{"compound": "monoclinic CsRbIn₂As₂O", "space_group": "#8", "method": "HSE06", "theoretical band-gap energy [eV]": 1.62}
{"compound": "Cs2PtHgBr6", "space_group": "I4/mmm", "system": "(100) surface, 15.6 Å film", "method": "HSE12", "ionization potential [eV]": 6.69}
{"compound": "Hf2Ti3N4", "space_group": "P-3m1", "system": "P substituting for N (site 2 of 2), 1 in 16", "method": "r2SCAN", "lattice parameter a [Å]": 3.130, "lattice parameter c [Å]": 12.54, "average distance from the dopant site to its 6 nearest neighbors [Å]": 2.386, "change in cell volume per atom [%]": 3.171}
{"compound": "rhombohedral RbK₂SbBr₆", "space_group": "#146", "system": "neutral V(K) (site 1 of 2), simulation box of 40 atoms", "method": "PBEsol", "remark": "doubtful: the moment doesn't fit the electron count, so bands are partly filled on this k-mesh", "total spin magnetic moment of the cell [Bohr magnetons]": 0.786, "largest atomic spin magnetic moment [Bohr magnetons]": 0.040}
{"compound": "tetragonal PbTe₃", "space_group": "#129", "system": "P(Te) (next to 6 Te), 1 in every 24 substituted", "method": "PBEsol", "substitution energy E_sub [eV]": 0.82}
{"compound": "tetragonal Ca₂Pt₇ZnP₃", "space_group": "#119", "system": "Pd(Pt) (site 1 of 4), 1 in every 14 substituted", "method": "HSE06", "density of states within about 0.4 eV of the Fermi energy [states/eV per atom]": 0.236}
{"compound": "orthorhombic PdPt₃Ge₂", "space_group": "#26", "system": "neutral Pd(Ge) (next to 4 Pd and 5 Pt), 24-atom supercell, elemental reference states", "method": "HSE06", "remark": "doubtful: it includes the strain energy of another functional's geometry", "energy of formation [eV]": 2.49}
{"compound": "CaFeSbO5", "space_group": "C2/c", "system": "Mn substituting for Fe, 1 in 4", "method": "PBEsol", "substitution energy E_sub [eV]": -0.51}
{"compound": "InGa3N4", "space_group": "R3m", "system": "Ge substituting for In, 1 in 4", "method": "HSE06", "remark": "doubtful: it includes the strain energy of another functional's geometry", "substitution energy E_sub [eV]": 0.00}
{"compound": "monoclinic MgBeSi₂As₂P₂", "space_group": "#5", "method": "PET-OMAD-S (machine-learned potential)", "average volume per atom [Å³/atom]": 19.7}
{"compound": "orthorhombic Y₂Ga₃Al₃", "space_group": "#47", "system": "neutral Ga(Y), simulation box of 32 atoms", "method": "PBEsol", "density of states within about 0.4 eV of the Fermi energy [states/eV per atom]": 0.379}
{"compound": "orthorhombic NbNi₄", "space_group": "#74", "method": "PET-OMat-S (machine-learned potential)", "average volume per atom [Å³/atom]": 12.1}
{"compound": "orthorhombic La₂Cu₂O₅", "space_group": "#55", "system": "Ta(Cu), 1 in every 8 substituted", "method": "PBEsol", "remark": "doubtful: the average over energy may be far from the value at the Fermi level itself, and can even change the other way", "density of states within about 0.4 eV of the Fermi energy [states/eV per atom]": 0.187}
{"compound": "cubic LiHfPtAl", "space_group": "#216", "system": "neutral V(Li), simulation box of 32 atoms", "method": "HSE06", "theoretical largest gap near EF [eV]": 1.646, "theoretical energy gap between occupied and unoccupied states [eV]": 0.000}
{"compound": "orthorhombic PtAu₅Cu₆", "space_group": "#71", "method": "EAM (force field)", "lowest ω_opt(Γ) (< 0 if imaginary) [cm⁻¹]": 60.60}
{"compound": "pyrite-type GeN₂", "system": "Se(N), 1 in every 16 substituted", "method": "r2SCAN+D3(BJ)", "substitution energy E_sub [eV]": 6.48}
{"compound": "monoclinic Ba₂CoN₂", "space_group": "#12", "system": "(010) facet, thickness t = 8.4 Å", "method": "PBEsol", "average nearest-neighbor distance [Å]": 2.111, "film thickness t from the outermost nuclear positions [Å]": 5.639, "minimum interatomic distance [Å]": 1.787}
{"compound": "orthorhombic BaSr₂O₃", "space_group": "#71", "system": "(100) facet, thickness t = 5.5 Å", "method": "HSE06", "average nearest-neighbor distance [Å]": 2.503, "film thickness t from the outermost nuclear positions [Å]": 3.752, "minimum interatomic distance [Å]": 2.451}
{"compound": "tetragonal AgBF₅", "space_group": "#85", "method": "r2SCAN", "average volume per atom [Å³/atom]": 12.5, "expt.": "volume = 12.86 Å³/atom (diffraction)"}
{"compound": "rhombohedral Zr₅S₈", "space_group": "#166", "system": "Cl(S) (4-fold site), 1 in every 32 substituted", "method": "BEEF-vdW", "remark": "doubtful: it includes the strain energy of another functional's geometry", "substitution energy E_sub [eV]": 0.07}
{"compound": "Rb2O", "system": "(10-10) film, about 14 Å thick, with Cs for the outermost Rb", "method": "PBEsol", "ionization potential [eV]": 1.98}
{"compound": "monoclinic Zr₂Te", "space_group": "#12", "system": "neutral V(Te) (site 2 of 2), Zr-rich case, periodic cell with 36 atoms", "method": "LDA", "remark": "doubtful: it includes the strain energy of another functional's geometry", "energy of formation [eV]": 1.94}
{"compound": "orthorhombic AuBiOS", "space_group": "#67", "system": "neutral Bi(S), 32-atom supercell, elemental reference states", "method": "OFR2", "remark": "doubtful: it includes the strain energy of another functional's geometry", "energy of formation [eV]": 2.41}
{"compound": "hexagonal BaPd₆Sb₄", "space_group": "#187", "system": "neutral Sb(Pd) (11-fold site), 33-atom supercell, elemental reference states", "method": "r2SCAN", "energy of formation [eV]": 1.74}
{"compound": "tetragonal Ga₄AlAs₅", "space_group": "#119", "system": "Ge(As) (site 1 of 3), 1 in every 15 substituted", "method": "r2SCAN", "lattice parameter a [Å]": 4.006, "lattice parameter c [Å]": 28.46, "average distance from the dopant site to its 4 nearest neighbors [Å]": 2.433, "change in cell volume per atom [%]": 0.271}
{"compound": "rhombohedral Y₆UO₁₂", "space_group": "#148", "system": "neutral V(Y), 38-atom supercell, elemental reference states", "method": "PET-OMat-S (machine-learned potential)", "energy of formation [eV]": 13.12}
{"compound": "monoclinic CsZnAs", "space_group": "#12", "method": "TM", "remark": "doubtful", "directional harmonic mean hole mass ⟨1/mh*⟩⁻¹ [mₑ]": 0.307}
{"compound": "tetragonal HfTi₃Cu₂", "space_group": "#99", "system": "(110) facet, thickness t = 4.2 Å", "method": "r2SCAN", "vacuum work function [eV]": 4.04}
{"compound": "monoclinic RbTlIn₂I₄", "space_group": "#10", "system": "Hg(Tl), 1 in every 4 substituted", "method": "r2SCAN", "substitution energy E_sub [eV]": 1.62}
{"compound": "monoclinic Y₄SiPTe₂", "space_group": "#10", "system": "neutral V(Te) (site 1 of 2), simulation box of 32 atoms", "method": "r2SCAN", "density of states within about 0.4 eV of the Fermi energy [states/eV per atom]": 0.344}
{"compound": "Cd2Hg2Se3Te", "space_group": "P3m1", "system": "neutral Hg vacancy (next to 4 Se), 32-atom cell", "method": "r2SCAN", "mean radial shift ⟨Δr⟩ of the defect's first neighbours (negative if inward) [Å]": -0.189, "max. displacement of host atoms [Å]": 0.286}
{"compound": "Pd2CoCuIn8", "space_group": "I4/mmm", "method": "r2SCAN+rVV10", "density of states within about 0.4 eV of the Fermi energy [states/eV per atom]": 0.428}